First-principles data

formula & space group & case & functional & result & measured \\
\hline
ReS₈Ta₂W & Pmm2, no. 25 & - & PBE+D3(BJ) & cell length a 3.206 Å; b-axis length 12.01 Å; c 5.560 Å; density 7.664 g cm⁻³; average distance from each atom to its closest neighbor 2.412 Å; shortest Ta nearest-neighbour distance 2.438 Å & - \\
MgCo6Ge3Si3 & P-6m2 & - & PBE & cell length a 5.001 Å; c 7.550 Å; density 6.907 g cm⁻³; average distance from each atom to its closest neighbor 2.385 Å; shortest Mg nearest-neighbour distance 2.549 Å; first-shell Mg bond distance (max.) 2.549 Å & - \\
1T-IrTe₂ & - & +1.5% uniaxial strain along [11-20] & PBE+D3(BJ) & cell length a 3.931 Å; c 5.271 Å; density 10.42 g cm⁻³; average distance from each atom to its closest neighbor 2.658 Å; shortest Ir nearest-neighbour distance 2.658 Å; first-shell Ir bond distance (max.) 2.661 Å & unstrained IrTe2 (CdI2 type, P-3m1): a = 3.93, c = 5.393 Å; unstrained IrTe2 (P-3m1): density = 10.3 g/cm³ (X-ray density) \\
FeHSe₂ & Pnnm, no. 58 & -2% biaxial strain in the (001) plane & PBE & cell length a 5.174 Å; b-axis length 5.788 Å; c 3.716 Å; density 6.411 g cm⁻³; average distance from each atom to its closest neighbor 1.877 Å; shortest Fe nearest-neighbour distance 2.397 Å & - \\
W4S5Se3 & P3m1 & -1.5% biaxial strain in the (0001) plane & PBE+D3(BJ) & cell length a 3.149 Å; c 24.87 Å; density 8.807 g cm⁻³; average distance from each atom to its closest neighbor 2.442 Å; shortest Se nearest-neighbour distance 2.513 Å; first-shell Se bond distance (max.) 2.520 Å & - \\
Ga2AlPAs2 & P3m1 & - & PBE & cell length a 4.005 Å; c 9.800 Å; density 4.237 g cm⁻³; average distance from each atom to its closest neighbor 2.432 Å; shortest Ga nearest-neighbour distance 2.433 Å; first-shell Ga bond distance (max.) 2.484 Å & - \\
Gd₄Ir₉Si₅ & R3̄m, no. 166 & - & PBE+U & cell length a 5.570 Å; c 34.14 Å & - \\
1T-PtSe₂ & - & -2% biaxial strain in the (0001) plane & PBE+D3(BJ) & cell length a 3.696 Å; c 4.965 Å; density 9.979 g cm⁻³; average distance from each atom to its closest neighbor 2.511 Å; shortest Se nearest-neighbour distance 2.511 Å; first-shell Se bond distance (max.) 2.511 Å & unstrained PtSe2 (CdI2 type, P-3m1): a = 3.73, c = 5.07 Å (X-ray diffraction); unstrained PtSe2 (P-3m1): density = 9.53 g/cm³ \\
BiNbO₈Si₂ & I4̄m2, no. 119 & +1.5% uniaxial strain along [001] & PBE & cell length a 6.846 Å; c 6.100 Å; density 5.647 g cm⁻³; average distance from each atom to its closest neighbor 1.750 Å; shortest O nearest-neighbour distance 1.643 Å; first-shell O bond distance (max.) 1.666 Å & - \\
HfSi₂Ti & Pmc2₁, no. 26 & +4.5% biaxial strain in the (001) plane & LDA & cell length a 3.830 Å; b-axis length 10.55 Å; c 6.391 Å; density 7.264 g cm⁻³; average distance from each atom to its closest neighbor 2.567 Å; shortest Hf nearest-neighbour distance 2.656 Å & - \\
O₄TaY & P4̄m2, no. 115 & - & r2SCAN & cell length a 3.568 Å; c 5.384 Å; density 8.086 g cm⁻³; average distance from each atom to its closest neighbor 2.099 Å & O4TaY (phase not stated): density = 7.5 g/cm³ (Nb-activated phosphor) \\
BaPb₂S₆Sr & I4̄2m, no. 121 & at 3 GPa & PBEsol & cell length a 6.774 Å; c 11.40 Å; density 5.280 g cm⁻³; average distance from each atom to its closest neighbor 2.566 Å; shortest Ba nearest-neighbour distance 3.119 Å; first-shell Ba bond distance (max.) 3.387 Å & - \\
B₇GaN₆P₂ & Cm, no. 8 & at 1.5 GPa & PBE+D3(BJ) & cell length a 25.78 Å; b-axis length 2.725 Å; c 4.791 Å; density 2.887 g cm⁻³; average distance from each atom to its closest neighbor 1.535 Å; average distance from the Ga site to its 3 nearest neighbors 1.762 Å & - \\
HgSe₂Te₂Zn₃ & P3m1, no. 156 & -1.5% biaxial strain in the (0001) plane & PBE & cell length a 4.217 Å; c 14.35 Å; density 6.084 g cm⁻³; average distance from each atom to its closest neighbor 2.580 Å; shortest Te nearest-neighbour distance 2.626 Å; first-shell Te bond distance (max.) 2.798 Å & - \\
LiNaCl2 & R-3m & at 9 GPa & r2SCAN & cell length a 3.538 Å; c 17.70 Å; density 2.618 g cm⁻³; average distance from each atom to its closest neighbor 2.483 Å; average distance from the Na site to its 6 nearest neighbors 2.600 Å & - \\
MnP-type GeNi & - & - & PBEsol & cell length a 5.316 Å; b-axis length 3.438 Å; c 5.731 Å; density 8.329 g cm⁻³; average distance from each atom to its closest neighbor 2.322 Å & a = 5.4, b = 3.45, c = 5.85 Å (powder, X-ray diffraction, on the paper's own axes) \\
Mo2Se3Te & P3m1 & - & PBE+D3(BJ) & cell length a 3.328 Å; c 12.95 Å; density 7.441 g cm⁻³; average distance from each atom to its closest neighbor 2.560 Å & - \\
Fe₄Ge₄Tm₃ & Immm, no. 71 & - & PBE & cell length a 4.109 Å; b-axis length 6.779 Å; c 13.31 Å & - \\
AlN & P6₃/mmc, no. 194 & +1.5% uniaxial strain along [11-20] & PBEsol & cell length a 2.841 Å; c 4.861 Å; density 3.969 g cm⁻³; average distance from each atom to its closest neighbor 2.031 Å; shortest N nearest-neighbour distance 2.031 Å; first-shell N bond distance (max.) 2.056 Å & unstrained AlN (phase not stated): density = 3.26 g/cm³ (298 K, hexagonal) \\
Cl₃La₂N & Ibam, no. 72 & +1% biaxial strain in the (001) plane & PBEsol & cell length a 6.889 Å; b-axis length 13.83 Å; c 6.040 Å; density 4.597 g cm⁻³; average distance from each atom to its closest neighbor 2.626 Å; shortest Cl nearest-neighbour distance 2.878 Å & Cl3La2N (Ibam): a = 13.758, b = 6.922, c = 6.185 Å (on the paper's own axes) \\
Hf3ScTi4Si8 & Pm & +1.6% biaxial strain in the (001) plane & PBEsol & cell length a 6.825 Å; b-axis length 3.728 Å; c 10.11 Å; density 6.437 g cm⁻³; average distance from each atom to its closest neighbor 2.529 Å; shortest Hf nearest-neighbour distance 2.660 Å & - \\
SnSi5C6 & P3m1 & +1% uniaxial strain along [0001] & PBE & cell length a 3.174 Å; c 15.83 Å; density 3.982 g cm⁻³; average distance from each atom to its closest neighbor 1.919 Å; shortest Sn nearest-neighbour distance 2.065 Å; first-shell Sn bond distance (max.) 2.235 Å & - \\
Cd₅MgSe₃Te₃ & P3m1, no. 156 & - & PBEsol & cell length a 4.442 Å; c 21.76 Å; density 5.388 g cm⁻³; average distance from each atom to its closest neighbor 2.695 Å; shortest Se nearest-neighbour distance 2.630 Å; first-shell Se bond distance (max.) 2.682 Å & - \\
Si₄TaV & P2, no. 3 & -1% biaxial strain in the (100) plane & LDA & cell length a 4.614 Å; b-axis length 12.68 Å; c 4.582 Å; density 7.338 g cm⁻³; average distance from each atom to its closest neighbor 2.464 Å; shortest Si nearest-neighbour distance 2.415 Å & - \\